First-principles data

Within SOGGA, TiSiC2 (No. 160) is found to have a static dielectric constant of 20.1.

Within r2SCAN, Ba2ReH7 (No. 8) (-0.8% biaxial strain in the (001) plane) is found to have a static dielectric constant of 10.9.

Within r2SCAN, InGaAl3P5 (No. 44) (+1% biaxial strain in the (001) plane) is found to have a static dielectric constant of 10.6.

Within r²SCAN+D3(BJ)-ATM, Mg2GeO4 (No. 227) is found to have a static dielectric constant of 7.9.

α-Zn2V2O7 (+2% biaxial strain in the (001) plane) was studied in PBEsol, where its static dielectric constant equals 10.2. Experimentally, unstrained Zn2V2O7 (C2/c) has a static permittivity of 9.67 (polycrystal, microwave dielectric measurement).

Within r2SCAN, NiAs-type MgTe (P63/mmc) (+3% shear strain between [1-100] and [11-20]) is found to have a static dielectric constant of 18.6. In experiments on unstrained MgTe (β, wurtzite, P63mc), the static permittivity is 6.1.

Within PBEsol, NaZrAsO5 (C2/c) is found to have a static dielectric constant of 19.3.

monoclinic AgCNS (+4.5% shear strain between [010] and [100]) was studied in PBEsol, where its static dielectric constant equals 12.8.

monoclinic ZnWO4 (-2.4% uniaxial strain along [001]) was studied in r2SCAN, where its static dielectric constant equals 17.0. As measured, unstrained ZnWO4 (P2/c) has a static permittivity of 16.6.

NbOsBi (No. 216) was studied in PBEsol (remark: doubtful), where its static dielectric constant equals 41.6.

Within PBEsol+D3(BJ), CsAuS (No. 63) is found to have a static dielectric constant of 8.0.

BeZn3Te4 (P-4m2) (-1.2% biaxial strain in the (100) plane) was studied in r2SCAN, where its static dielectric constant equals 9.8.

Within r2SCAN, Cs2Pd2PtSe4 (No. 69) (+1.5% biaxial strain in the (010) plane, other dimensions held) is found to have a static dielectric constant of 9.7.

Within r2SCAN, YSeF (No. 62) (remark: doubtful) is found to have a static dielectric constant of 12.1.

ordered LuCl1.5I1.5 (No. 174) was studied in r2SCAN, where its static dielectric constant equals 6.7.

Na4AgCl5 (R-3m) was studied in PBEsol, where its static dielectric constant equals 7.0.

CsRbLi2Zn2O4 (No. 21) (+1% uniaxial strain along [001]) was studied in PBEsol, where its static dielectric constant equals 15.7.

NaLi2AsBr6 (No. 148) was studied in PBEsol, where its static dielectric constant equals 11.9.

RbNaZn2P2 (No. 99) was studied in r²SCAN+D4 (remark: doubtful), where its static dielectric constant equals 14.4.

antifluorite Mg2C (+3% biaxial strain in the (001) plane, other dimensions held) was studied in r2SCAN, where its static dielectric constant equals 17.4.

Within r2SCAN, KRb3SeSO6 (No. 156) is found to have a static dielectric constant of 6.3.

Within PBEsol, MgPSe2Br (C2/m) (remark: doubtful) is found to have a static dielectric constant of 31.7.

Within r2SCAN, HfTiSi2S8 (No. 119) (-0.75% uniaxial strain along [100]) is found to have a static dielectric constant of 17.7.

Ca4SeSF4 (No. 65) was studied in PBEsol, where its static dielectric constant equals 17.4.

Within r2SCAN, NaICl6 (No. 148) is found to have a static dielectric constant of 8.1.

Within PBEsol, Sr5CaGa4As8 (No. 5) (remark: doubtful) is found to have a static dielectric constant of 20.0.

Within PBEsol, BaSrHf2O6 (No. 146) (+2.25% shear strain between [0001] and [11-20]) is found to have a static dielectric constant of 13.9.

CrVO4-type GaPO4 (No. 63) was studied in PBEsol, where its static dielectric constant equals 10.6. When GaPO4 (low-temperature form, point group 32, P3121) is measured, the static permittivity is 6.1 (single crystal, along a, 298 K, unclamped, at 1 kHz).

Within r2SCAN, MgGa2SiN4 (No. 121) (at 3 GPa) is found to have a static dielectric constant of 8.8.

RaCaSe2 (No. 166) was studied in PBEsol, where its static dielectric constant equals 13.4.

Within PBEsol, ordered SrTe0.25Se0.75 (No. 166) is found to have a static dielectric constant of 11.6.

Within r2SCAN, Ga3AlPAs3 (No. 25) is found to have a static dielectric constant of 12.1.